CdZnSnO4 [Imma, orthorhombic] by DFT-PBEsol -> lattice constant a 6.259 Å, lattice constant b 6.400 Å, lattice constant c 8.862 Å, density 6.745 g/cm³, mean distance to the nearest neighbour 2.036 Å
V2W2CN3 [Pmm2, orthorhombic] by DFT-r2SCAN -> density of states within about 0.2 eV of the Fermi level 0.276 states/eV per atom
Sr2Ag2SiGe [Pmm2] by PET-OMat-S (machine-learned potential) (remark: doubtful: it relaxed to a cell whose proportions differ from the given one's by over 8%) -> lowest optical phonon at the zone centre (negative if imaginary) 73.62 cm⁻¹
ScSbSeTe2, atomically thin sheet, -0.5% uniaxial strain along a shortest lattice vector by DFT (LDA) (remark: doubtful) -> electron affinity 5.26 eV
Co2InSb [P21, monoclinic] by DFT-PBE -> mean distance from the Co site to its 7 nearest neighbours 2.650 Å
Mo3Fe3Ge2 [Pmmm, orthorhombic] by DFT-PBE -> volume 13.9 Å³ per atom
alpha-CsSO2F [Pnma], -1% biaxial strain in the (001) plane by DFT-PBEsol (remark: doubtful) -> mean electron mass 3.49 electron masses
hexagonal diamond Si [P63/mmc, hexagonal] by DFT-r2SCAN -> volume 20.1 Å³ per atom [measured: Si (Fd-3m): volume 20.02 Å³/atom (298 K, diffraction)]
SnSi3CGe3 [Cm, monoclinic], +2% uniaxial strain along [100] by DFT-PBEsol -> calculated band gap 0.00 eV
TaS4 [P4/mcc, tetragonal] by DFT-PBE -> volume 19.2 Å³ per atom
ordered W0.75Mo0.25Se2 [Imm2, orthorhombic], -2.25% biaxial strain in the (010) plane by GFN1-xTB (tight binding) -> calculated band gap 1.21 eV
ordered GaSe0.625S0.375 [Cm, monoclinic], -3.6% biaxial strain in the (100) plane by PBE+D3(BJ) -> calculated band gap 1.54 eV
1T-NbTe2 [P-3m1, trigonal], +1.12% shear strain between [1-100] and [0001] by PBE+D3(BJ) -> mean distance to the nearest neighbour 2.788 Å, shortest distance from Te to its first shell of neighbours 2.788 Å, longest distance from Te to its first shell of neighbours 2.792 Å
Si2CGe [P3m1], -0.5% biaxial strain in the (0001) plane by PET-OMAD-S (machine-learned potential) -> volume 14.9 Å³ per atom
D022 MoAl3, +0.8% uniaxial strain along [110] by EAM (force field) (remark: doubtful: it relaxed to a cell whose proportions differ from the given one's by over 8%) -> energy relative to the unstrained cell 0.186 meV/atom, uniaxial stress, positive in tension 0.421 GPa
ZnGePAs [R3m, rhombohedral] by rSCAN -> density of states within about 0.2 eV of the Fermi level 0.194 states/eV per atom, mean Fermi velocity 4.222 10⁵ m/s